Computed values

| crystal | symmetry | case | method | remark | V/N [Å3/atom] | lab value |
|---|---|---|---|---|---|---|
| monoclinic Ga2NbTa | Pm | - | r²SCAN+SOC | - | 16.3 | - |
| trigonal YNaSe2 | P-3m1 | - | SevenNet-0 (machine-learned potential) | - | 26.4 | - |
| hexagonal InTaS2 | P-6m2 | uniaxial [0001] strain of -1.2% | hybrid DFT (HSE06) | - | 20.6 | - |
| monoclinic TaMg5O6 | C2/m | - | DFT (LDA) | doubtful: a missing or small moment may come from starting with too little spin, or none | 9.6 | - |
| GaAs | P63/mmc | - | DFT (LDA) | - | 18.5 | GaAs (F-43m): volume = 22.59 Å³/atom (diffraction) |
| tetragonal molybdenum trioxide (MoO3) | P4/ncc | - | hybrid DFT (HSE06) | - | 14.0 | MoO3 (Pnma): volume = 12.69 Å³/atom (diffraction) |
| tetragonal Al2PdFe | P4/mmm | - | DFT-PBEsol | - | 12.6 | - |
| Sn3S4Se2 | Cm | - | PET-OMAD-S+D3(BJ) (machine-learned potential) | - | 21.9 | - |
| GeSiCSn | P-4m2 | - | DFT-PBEsol | - | 18.1 | - |
| MoSi2-type Au2Al | - | - | r²SCAN+SOC | - | 16.3 | - |
| orthorhombic GaInAsSb | Pmm2 | uniaxial [100] strain of -4.5% | DFT (LDA) | - | 27.2 | - |
| monoclinic Ag3Sb11 | Cm | - | DFT (r2SCAN) | - | 33.7 | - |
| tetragonal SnCu2MgTe4 | P-42m | - | PET-OMat-S (machine-learned potential) | - | 30.7 | - |
| triclinic GaPSSe3 | P1 | - | PET-OMAD-S (machine-learned potential) | - | 24.4 | - |
| LaCoAl5 | P4/mmm | at 4.5 GPa | DFT-PBEsol | - | 17.3 | - |
| HfTiBS | P-3m1 | - | DFT-PBEsol | - | 14.2 | - |
| HfNbMn2 | P4/mmm | - | r²SCAN+rVV10 | - | 14.7 | - |
| IrIn | Pm-3m | - | PET-OMAD-S (machine-learned potential) | - | 16.6 | - |
| orthorhombic ZnMg3O4 | Cmmm | under 8 GPa | DFT (r2SCAN) | - | 9.0 | - |
| InGa2N3 | P3m1 | - | SCAN0 | - | 12.5 | - |
| trigonal ZrAg2F6 | P-31m | - | r²SCAN+D3(BJ)-ATM | - | 15.5 | - |
| orthorhombic K3H2F | Immm | under 1.5 GPa | DFT (r2SCAN) | - | 19.6 | - |
| monoclinic GeAsSe | C2/m | - | r²SCAN+D3(BJ) | - | 24.9 | GeAsSe (Pnna): volume = 24.94 Å³/atom (diffraction) |
| SrAgO2 | P4/mmm | - | SCAN | - | 14.8 | - |
| monoclinic niobium diphosphide (NbP2) | C2/m | uniaxial [010] strain of +1.2% | AM05 | - | 15.6 | - |
| orthorhombic NbTaAsP | Imm2 | - | DFT-PBEsol | - | 16.3 | - |
| tetragonal Al2Ni5Co | I4/mmm | - | DFT (r2SCAN) | - | 11.1 | - |
| rhombohedral LuHI | R-3m | - | BEEF-vdW | - | 23.3 | - |
| RbNaAu2SeS | Amm2 | - | PBE0 | - | 30.4 | - |
| orthorhombic YHS2 | Pmn21 | - | HSE06+D3 | - | 21.9 | - |
| rhombohedral CaSrAsCl | R3m | - | PET-OMat-S (machine-learned potential) | - | 29.7 | - |
| tetragonal Zn2Rh2LaB | P4/mmm | - | AM05 | - | 16.0 | - |